First-principles data

At the r2SCAN meta-GGA level, Mg3NiRh2Sn3 in P-62m, #189 shows an atomic volume of 17.6 A^3/atom.
According to r2SCAN meta-GGA, CuZnGa in Pnma, #62 has an atomic volume of 14.9 A^3/atom.
At the r2SCAN meta-GGA level, Sc2Pd in Pnma, #62 shows an atomic volume of 20.5 A^3/atom.
According to r2SCAN+U+rVV10, NaVI4 in P-1, #2 has an atomic volume of 34.8 A^3/atom.
At the r2SCAN meta-GGA level, Ca3Ni2Ga3 in Cmcm, #63 shows an atomic volume of 20.6 A^3/atom.
According to r2SCAN+rVV10, CdPoI6 in C2/m, #12 has an atomic volume of 41.6 A^3/atom.
At the r2SCAN meta-GGA level, Ba3SrAu3 in P21/m, #11 shows an atomic volume of 40.6 A^3/atom.
At the r2SCAN meta-GGA level, Sr2CaGeO in P4/mmm, #123 shows an atomic volume of 24.1 A^3/atom.
At the r2SCAN meta-GGA level, Sr2Pt3CuGa4 in P-4m2 shows an atomic volume of 19.6 A^3/atom.
According to r2SCAN+rVV10, CuRhCl4 in P-1 has an atomic volume of 20.2 A^3/atom.
At the r2SCAN meta-GGA level, MnPtAuZn in I-4m2 shows an atomic volume of 15.3 A^3/atom.
At the r2SCAN meta-GGA level, Ni5Sb in Cmmm, #65 shows an atomic volume of 11.9 A^3/atom.
According to r2SCAN meta-GGA, Y2Zn5Ga in Cmcm, #63 has an atomic volume of 18.5 A^3/atom.
At the r2SCAN meta-GGA level, Na4PbPd3O8 in C2/m, #12 shows an atomic volume of 12.6 A^3/atom.
At the r2SCAN+rVV10 level, LiTlAgCl3 in P21/m shows an atomic volume of 23.5 A^3/atom.
According to r2SCAN meta-GGA, ZrVAl6 in P4/mmm, #123 has an atomic volume of 15.9 A^3/atom.
At the r2SCAN meta-GGA level, Y4Ti3GeO14 in R-3m shows an atomic volume of 11.5 A^3/atom.
According to r2SCAN meta-GGA, Ti4N3 in R-3m, #166 has an atomic volume of 10.7 A^3/atom.
According to r2SCAN+rVV10, Na2CdSnSe4 in I-4, #82 has an atomic volume of 29.5 A^3/atom.
At the r2SCAN+rVV10 level, B1 CeSb shows an atomic volume of 33.6 A^3/atom.
According to r2SCAN+U, K2LiCoF6 in Immm, #71 has an atomic volume of 12.5 A^3/atom.
According to r2SCAN+U, CsMnPO3F3 in P21, #4 has an atomic volume of 15.8 A^3/atom. As measured, it has a volume of 15.68 Å³/atom (100 K, diffraction).
According to r2SCAN meta-GGA, BaMgAg2In in I-4m2 has an atomic volume of 26.6 A^3/atom.
According to r2SCAN+rVV10, RbAuUTeSe2 in Cmcm, #63 has an atomic volume of 30.7 A^3/atom.
At the r2SCAN meta-GGA level, Y2Ni3 in Immm, #71 shows an atomic volume of 17.3 A^3/atom.
According to r2SCAN meta-GGA, Zr2Pt2Zn15 in R-3m, #166 has an atomic volume of 14.8 A^3/atom.
At the r2SCAN+U level, Ca2PuO5 in C2/c, #15 shows an atomic volume of 15.0 A^3/atom.
According to r2SCAN meta-GGA, GdOs2 in P63/mmc, #194 has an atomic volume of 18.1 A^3/atom. Experimentally, it has a volume of 18.05 Å³/atom (diffraction).
According to r2SCAN meta-GGA, Ca3ZnO4 in Cmmm, #65 has an atomic volume of 12.7 A^3/atom.
According to r2SCAN+rVV10, Cs3Cu2NpCl9 in C2/m, #12 has an atomic volume of 27.4 A^3/atom.
At the r2SCAN meta-GGA level, Sc6Ir5Sn in Immm, #71 shows an atomic volume of 17.4 A^3/atom.
According to r2SCAN meta-GGA, Y2FeSi2 in C2/m has an atomic volume of 19.5 A^3/atom.